Simulation summary

DFT-PBE run on ZnSnO2 (space group Pm), -0.75% biaxial strain in the (001) plane finished: calculated minimum direct band gap = 1.360 eV
DFT-PBEsol run on NaLiNb2Se6 (space group R3) finished: calculated minimum direct band gap = 0.491 eV
HSE03 run on KSc2CuO4 (space group C2/m) finished: calculated minimum direct band gap = 4.076 eV
GW (G0W0@LDA) run on cinnabar HgTe (space group P3121) finished: calculated minimum direct band gap = 0.827 eV; vs measured: HgTe (F-43m): band gap = 0 eV (a semimetal, at an unstated temperature)
DFT (LDA) run on alpha-germanium telluride, -0.8% biaxial strain in the (0001) plane finished: calculated minimum direct band gap = 0.496 eV
DFT-PBEsol run on TaNbO5 (space group P2/m) finished: calculated minimum direct band gap = 1.810 eV
B3LYP run on zinc-blende CdS (space group F-43m), +3% uniaxial strain along [001] finished: calculated minimum direct band gap = 2.317 eV; vs measured: unstrained CdS (sphalerite, F-43m): band gap = 2.42 eV (298 K)
r²SCAN0 run on HfSiN2O (space group P2_1) finished: calculated minimum direct band gap = 5.917 eV
DFT-PBE run on AlBSb2, sheet finished: calculated minimum direct band gap = 1.004 eV
GW (G0W0@PBEsol) run on InGa4AlP6 (space group R3), +2% biaxial strain in the (0001) plane finished: calculated minimum direct band gap = 1.687 eV
vdW-DF-C09 run on ilmenite-type sodium niobate (space group R-3), +1% uniaxial strain along [11-20] finished: calculated minimum direct band gap = 3.933 eV; vs measured: unstrained NaNbO3 (Pbcm): smallest direct gap = 4.45 eV (295 K, spectroscopic ellipsometry)
r²SCAN+rVV10 run on TaSbO5 (space group I4mm) finished: calculated minimum direct band gap = 2.523 eV
GW (G0W0@PBE) run on SnPtS4 (space group P2/m) finished: calculated minimum direct band gap = 1.715 eV
HSE06@PBE run on ordered In0.5Al0.5N (space group P3m1), +0.75% biaxial strain in the (0001) plane finished: calculated minimum direct band gap = 2.173 eV; vs measured: In0.5Al0.5N (alloy, wurtzite, P63mc): optical gap = 2.56 eV (film, sputtered on sapphire, degenerate n-type 10^20-10^21 cm-3, Burstein-Moss shifted)
LDA (VWN) run on HfSSe, sheet finished: calculated minimum direct band gap = 1.442 eV
PBEsol+D3 run on Sb2O3 (space group Fdd2) (remark: doubtful: it relaxed to a cell whose proportions differ from the given one's by over 8%) finished: calculated minimum direct band gap = 2.677 eV; vs measured: Sb2O3 (Pccn): optical gap = 3.32 eV (taking the transition as direct, at an unstated temperature, by diffuse reflectance, on a powder)
HSE06+D3(BJ)-ATM run on Hg2Nb2O7 (space group Fd-3m), +1% biaxial strain in the (001) plane finished: calculated minimum direct band gap = 2.580 eV
PBE+U run on Hg2Zn6S7Se (space group P3m1), -1% biaxial strain in the (11-20) plane finished: calculated minimum direct band gap = 0.870 eV
DFT (LDA) run on boron phosphide (BP) (space group R-3m) finished: calculated minimum direct band gap = 2.339 eV; vs measured: BP (F-43m): smallest direct gap = 4.25 eV (film, photo- and electroreflectance)
GW (G0W0@PBE) run on Ba2NF (space group P-3m1), +4.5% biaxial strain in the (0001) plane finished: calculated minimum direct band gap = 2.138 eV
LAK run on ordered Ga0.25Al0.75N (space group P3m1), -0.8% uniaxial strain along [0001] finished: calculated minimum direct band gap = 4.308 eV; vs measured: Ga0.25Al0.75N (alloy, P63mc): band gap = 5.2 eV (film, doped, 295 K, photoluminescence)
DFT-PBEsol run on t-zirconia, +2.25% shear strain between [110] and [001] finished: calculated minimum direct band gap = 4.127 eV; vs measured: ZrO2 (tetragonal, P42/nmc): smallest direct gap = 5.87 eV (film, nanostructure, 5 nm layers in Al2O3 nanolaminate, Al2O3 absorption subtracted, optical transmission and reflection)
AM05 run on LuScSi2O7 (space group C2) finished: calculated minimum direct band gap = 4.935 eV
HSE06@PBE run on Al4PAsSb2 (space group Cm) finished: calculated minimum direct band gap = 1.657 eV